DFT results

According to SOGGA, TaW2TiC4 in C2/m (remark: doubtful: it includes the strain energy of another functional's geometry) has a formation enthalpy of -0.39 eV per atom. At the DFT (r2SCAN) level, Mn23Si6 in Fm-3m (P = 1.5 GPa) (remark: doubtful) shows a volume of 14.2 Å³ per atom. According to hybrid DFT (HSE06), CdPb5SeTe5 in P3m1 (with the lattice vectors of Pb5ZnSeTe5) has an average nearest-neighbor distance of 3.100 angstrom and an average Cd-site bond length (6 nearest neighbors) of 3.029 angstrom. According to GLLB-SC, Zn3Hg2MgSe6 in Pmm2 has a hole effective mass m_h* harmonically averaged over directions of 0.237 m0. At the PET-MAD-S 1.6 (machine-learned potential) level, AgZrHf in P4/mmm shows a softest optical mode frequency at q = 0 (negative if unstable) of 67.83 1/cm. At the DFT (PBEsol) level, MgHgSe2 in R3m (remark: doubtful: the gap is so narrow that the bands may be inverted) shows a hole effective mass m_h* harmonically averaged over directions of 0.086 m0. According to DFT (PBEsol), Au in I4/mmm has a volume of 17.1 Å³ per atom. Experiment gives Au (Fm-3m) a volume of 16.96 Å³/atom (diffraction). At the TPSS level, NbTaZr in P3m1 shows a volume of 19.3 Å³ per atom. At the MS0 level, In4N3P in Cm shows a formation enthalpy of 0.11 eV per atom. At the DFT (PBEsol) level, In3Pt12Fe in P4/mmm shows a bulk elastic modulus of 235 GPa. According to DFT (r2SCAN), Sn4PdRhBa2 in Amm2 has an average DOS within approximately ±0.2 eV of the Fermi level of 0.440 states/eV per atom. At the rev-vdW-DF2 level, Cl in P2_1/c shows a theoretical density of 2.220 g/cm³, an average nearest-neighbor distance of 2.058 angstrom, a unit-cell parameter a of 3.911 angstrom, a length of lattice vector b of 3.990 angstrom, a c-axis length of 7.695 angstrom and a lattice parameter β (conventional cell) of 118.0 degrees. In the lab, Cl2 (orthorhombic, Cmce) shows a density of 2.09 g/cm³. At the GFN1-xTB (tight binding) level, AlGaIn2As4 in R3m shows a volume of 24.7 Å³ per atom. At the DFT-LDA level, Mo3C2 in P4/mbm (remark: doubtful: it includes the strain energy of another functional's geometry) shows a formation enthalpy of 0.20 eV per atom. Experimentally, Mo3C2 (phase not stated) has a formation enthalpy of -64 kJ/mol. At the DFT (PBEsol) level, Fe2AgSbTe4 in Aem2 (biaxially strained by +2.4% in the (001) plane, cell otherwise fixed) shows an average DOS within approximately ±0.4 eV of the Fermi level of 0.805 states/eV per atom, an electron spin polarization in an energy window around E_F of 2.15 %, a maximum site-projected spin moment of 2.821 μB, a strain energy of 9.273 meV/atom and an average in-plane stress (σ_xx + σ_yy)/2 (tensile > 0) of 2.024 GPa. According to DFT (PBEsol), Ge3Sn8C in P3m1 (-1.5% equibiaxial strain in (0001)) has an average DOS within approximately ±0.4 eV of the Fermi level of 0.198 states/eV per atom, a strain energy of 4.423 meV/atom and an average in-plane stress (σ_xx + σ_yy)/2 (tensile > 0) of -1.534 GPa. At the PET-MAD-S 1.6 (machine-learned potential) level, RuIn2 in I4/mcm (on the lattice of RuSn2) (remark: doubtful) shows a C44 of 69.68 GPa, a Poisson's ratio (Voigt–Reuss–Hill average) of 0.309, a polycrystalline longitudinal sound velocity of 5.224 km s⁻¹, a polycrystalline shear wave velocity of 2.746 km s⁻¹ and a Debye temperature Θ_D from the average sound velocity of 339.7 K. At the HISS level, COTe in R3m (P = 0.5 GPa) shows a CBM effective mass of 0.93 m0. At the DFT (PBEsol) level, PdTiSi2 in P4/mmm shows an average DOS within approximately ±0.2 eV of the Fermi level of 0.467 states/eV per atom and an avg. Fermi velocity v_F of 4.376 10⁵ m/s. According to WC, AgCu7 in Fm-3m has an average DOS within approximately ±0.2 eV of the Fermi level of 0.318 states/eV per atom. At the PET-OMat-S (machine-learned potential) level, hexagonal NbSi2 shows a volume of 14.8 Å³ per atom. In experiments on it, the volume is 14.60 Å³/atom (diffraction). According to HSE06+D3(BJ), Ta2PdS6 in C2/m (remark: doubtful) has a calculated min. direct gap of 0.621 eV. According to DFT (r2SCAN), ScPb2TaO6 in P4/mmm has a unit-cell parameter a of 4.056 angstrom, a c-axis length of 8.197 angstrom, a theoretical density of 9.065 g/cm³ and an average nearest-neighbor distance of 2.145 angstrom. According to DFT (r2SCAN), AlScBr6 in Fm-3m (with the lattice vectors of ScGaBr6) has a CBM effective mass of 0.50 m0. At the M06-SX level, Be4Cd2Se3S3 in P1 shows a calculated min. direct gap of 3.779 eV. At the DFT (r2SCAN) level, GaY4Mg3 in P4/mmm (+1.5% equibiaxial strain in (001)) shows a unit-cell parameter a of 3.784 angstrom, a c-axis length of 14.86 angstrom, a theoretical density of 3.889 g/cm³, an average nearest-neighbor distance of 3.233 angstrom, a minimum first-shell coordination distance d_min of Mg of 3.271 angstrom and a longest Mg–neighbour distance in the first coordination sphere of 3.811 angstrom. At the DFT (PBEsol) level, ScLu3Sb4 in Pm-3m (+3% strain along the [111] axis, no transverse cell relaxation) shows a tension-positive uniaxial stress of 2.659 GPa. At the r2SCAN+D3(BJ) level, CuF3 in C2/m (+1.5% shear strain between [010] and [001]) shows a maximum site-projected spin moment of 1.124 μB, a median optical transition energy of 3.580 eV, a strain energy of 0.104 meV/atom and a tangential stress of 0.187 GPa. At the hybrid DFT (HSE06) level, Rb2Pb3Te5 in C2/m shows a calculated E_gap of 0.28 eV. According to DFT (PBEsol), CrCoCu2O4 in P-3m1 (magnetic ordering: 120° spiral) has a maximum site-projected spin moment of 2.774 μB and an energy relative to the ferromagnetically initialized state of -0.514 meV per Cr atom. According to HSEsol, K2RbCs3As2 in P3m1 has a calculated E_gap of 0.49 eV. According to MACE-MPA-0 (machine-learned potential), Ag5Al7 in Amm2 has a softest optical mode frequency at q = 0 (negative if unstable) of 57.42 1/cm.